First-principles data

Crystal  Symmetry  Case  Method  Remark  Result  lab value
Cu2 Pb1 Te4 Zn1  Fmm2  -  DFT-PBEsol  -  DOS within ~0.4 eV of E$_{F}$ 0.385 states/eV per atom  -
Al2 C4 Ta5 Ti1  P3m1  $\mathrm{Hf_{Ti}}$, site fraction 1/4  DFT-HSE06  -  energy of substitution 0.32 eV  -
Janus SnSSe  P3m1  sheet, 5 layers  HSE06@PBE  -  calculated smallest valence-to-conduction band gap at the same k-point 1.325 eV  -
Ga2PSb  Pmn21  -  PET-OMAD-S (machine-learned potential)  -  B$_{0}$ 61 GPa  -
Fe3 Ge1 V2  P6$_{3}$/mmc  $\mathrm{Vac_{Fe}}^{0}$, vs. pure elements, 36 atoms/cell  DFT (LDA)  doubtful: it includes the strain energy of another functional's geometry  defect formation energy 1.97 eV  -
Nb3GaC  Cmcm  Hf substituting for Nb (14-fold site), 1 in 18  optPBE-vdW  -  DOS within ~0.4 eV of E$_{F}$ 0.468 states/eV per atom  -
Sn2 Ta1  I4/mcm  -  MS-PBEl  -  DOS within ~0.2 eV of E$_{F}$ 0.571 states/eV per atom  -
K1 Rb1 Se5(010) surface  Cm  21.0 Å thick  r2SCAN+D3(BJ)  -  calculated band gap E$_{g}$ 1.04 eV  -
O3 W1  P6$_{3}$/mcm  $\mathrm{V_{W}}^{0}$, 24 atoms/cell  r2SCAN+rVV10  -  net magnetic moment of the simulation cell (spin only) 4 μB; largest atomic spin magnetic moment 0.807 μB  -
Sc2WBiO8  Cmmm  -  DFT-PBEsol  -  DOS within ~0.4 eV of E$_{F}$ 0.112 states/eV per atom  -
Ba2 Cd1 O6 Te1(110) surface  Fm$\bar{3}$m  5.9 Å thick  DFT-PBEsol  -  calculated smallest valence-to-conduction band gap at the same k-point 1.045 eV  bulk Ba2 Cd1 O6 Te1 (I4/m): band gap 3.3 eV (powder, diffuse reflectance)
Mn1 P3 Pt7 Sr2  F222  $\mathrm{S_{P}}$ (4-fold site), site fraction 1/6  DFT-PBEsol  -  energy of substitution -0.01 eV  -
Mn1 N2 Ni1  I$\bar{4}$2d  $\mathrm{Zn_{Ni}}$, site fraction 1/8  optB88-vdW  -  DOS within ~0.4 eV of E$_{F}$ 0.697 states/eV per atom  -
RhTeBr  -  neutral Te vacancy in a sheet, 36-atom cell  DFT-PBEsol  -  thickness between the outermost atoms 5.014 Å; average outward breathing displacement of the defect's nearest neighbours 0.045 Å; max. displacement of host atoms 0.378 Å  -
NbIr  P4/mmm  Cd substituting for Ir, 1 in 16  r2SCAN+SOC  doubtful: it includes the strain energy of another functional's geometry  energy of substitution 1.51 eV  -
S8 Sn1 Zr3  Cm  -  rev-vdW-DF2  -  E$_{form}$ -1.37 eV/atom  -
S4 Se6 Sn4 Zr1  P3m1  $\mathrm{P_{Se}}$ (site 4 of 6), site fraction 1/18  r2SCAN+D3(BJ)  doubtful: the moment doesn't fit the electron count, so bands are partly filled on this k-mesh  net magnetic moment of the simulation cell (spin only) 0.750 μB; largest atomic spin magnetic moment 0.182 μB  -
Ca2 La1 O6 Sb1(001) surface  P2$_{1}$/c  16.5 Å thick  DFT-r2SCAN  doubtful: the cells may differ in a second way, such as a distortion that only some of them made, so their differences needn't come from the stated change  VBM depth below vacuum 4.64 eV  -
Cs1 Li3 Nb1 S12 Ta3  R$\bar{3}$  -  PBEsol+DMFT  -  highest long-lived on-site d-electron moment in the paramagnetic (PM) phase 0.000 μB; largest instantaneous d-shell moment m$_{inst}$ 1.652 μB  -
Mn2AlO6  P-31m  -  DFT-PBEsol  -  v$_{t}$ (polycrystal) 5.020 km s⁻¹; Debye temperature Θ$_{D}$ from the average sound velocity 803.3 K  -
Au2 Ni1 Pd1 Sn6(010) surface  P2$_{1}$/c  9.6 Å thick  DFT-r2SCAN  -  average nearest-neighbor distance 2.619 Å; geometric slab thickness excluding atomic radii 8.361 Å; minimum atomic pair distance r$_{min}$ 2.463 Å  -
Al1 As1 In1 Sb1(110) surface  Pmn2$_{1}$  15.0 Å thick  SCAN  -  VBM depth below vacuum 5.09 eV  -
Cu4 Ge2 Mn3(10$\bar{1}$0) surface  P$\bar{6}$2m  6.0 Å thick  DFT-PBEsol  -  DOS within ~0.2 eV of E$_{F}$ 0.538 states/eV per atom; DOS spin polarization near E$_{F}$ -15.49 %; largest atomic spin magnetic moment 3.429 μB  -
Ga1 In3 Se3 Te1  Cm  $\mathrm{S_{Te}}$ (next to 3 In), site fraction 1/6  rVV10  -  calculated E$_{gap}$ (HOMO-LUMO) 0.000 eV  -
Al4 O7 Sr1  C2/c  $\mathrm{S_{O}}$ (site 4 of 4), site fraction 1/14  DFT-HSE06  -  calculated largest E$_{g}$ near the Fermi energy 5.213 eV; calculated E$_{gap}$ (HOMO-LUMO) 5.213 eV  Al4 O7 Sr1 (C2/c): optical gap 5.11 eV (powder, doped with 15% Dy3+, combustion synthesis, UV absorption)
Fe1 Ni2 Pt1  P4/mmm  $\mathrm{Cu_{Fe}}$, site fraction 1/8  DFT-PBEsol  -  DOS within ~0.4 eV of E$_{F}$ 0.879 states/eV per atom; DOS spin polarization near E$_{F}$ -44.66 %; net magnetic moment of the simulation cell (spin only) 34.6 μB; largest atomic spin magnetic moment 3.026 μB  -
Ni2 Pd1 Ti3(110) surface  P4/mmm  7.9 Å thick  DFT-HSE06  doubtful: it includes the strain energy of another functional's geometry  surface energy σ 1.62 J/m2  -
CaIrO3  P6322  -  OFR2  -  DOS within ~0.4 eV of E$_{F}$ 0.468 states/eV per atom  -
In2AlSb3  Cm  (010) surface, 8.6 Å film  DFT-r2SCAN  -  E$_{vac}$ − E$_{F}$ 4.37 eV  -
Ca1 La1 Ru1 Y2  P4/mmm  -  DFT-r2SCAN  -  DOS within ~0.4 eV of E$_{F}$ 0.970 states/eV per atom  -
Al3 Ga2(10$\bar{1}$1) surface  R$\bar{3}$m  10.0 Å thick  r2SCAN+SOC  -  E$_{vac}$ − E$_{F}$ 4.28 eV  -
In2GaP2As  Pm  -  DFT-HSE06  -  calculated largest E$_{g}$ near the Fermi energy 1.152 eV; calculated E$_{gap}$ (HOMO-LUMO) 1.152 eV  -